rVV10 run on 2H-MoTe2 (P63/mmc), sheet, 3 layers finished: electron affinity = 4.1 eV; vs expt.: MoTe2 (P63/mmc): electron affinity = 4.14 eV (film, 5.6 nm, UPS valence edge combined with the Tauc gap)
CHGNet 0.3.0+D3(BJ) (machine-learned potential) run on pyrite-type CdS2(001) slab, film 12.6 angstroms in thickness finished: surface energy = 0.4 J/m²
HSE06 run on Hf3Se5S, freestanding sheet finished: calculated band gap = 1.3 eV
HSE06@PBE run on Rb2CaHfSe4 (#12) finished: calculated smallest direct gap = 2.028 eV